Q: What does r2SCAN give for SiO₂ (silica) [P2/c]?
A: The volume is 18.9 Å³/atom.
As measured, SiO2 (P3121) has a volume of 12.56 Å³/atom (diffraction).

Task: estimate the r2SCAN result for Ca₂NiP₂ [C2/m].
Answer: volume 19.6 Å³/atom

Q: What does r2SCAN give for Ba2Pd4In3Sb [P-4m2]?
A: The volume is 24.7 Å³/atom.

Q: What does r2SCAN+rVV10 give for BaYTe2 [R-3m]?
A: The volume is 34.7 Å³/atom.

Task: estimate the r2SCAN result for NiPd3 [P63/mmc].
Answer: volume 14.2 Å³/atom

Q: What does r2SCAN give for LaRhIrSnP [P4/nmm]?
A: The volume is 18.9 Å³/atom.

Q: What does r2SCAN give for Co₂FePdSe₆ [R3]?
A: The volume is 17.9 Å³/atom.

Task: estimate the r2SCAN+rVV10 result for C10H9N3O4 [P-1].
Answer: volume 9.0 Å³/atom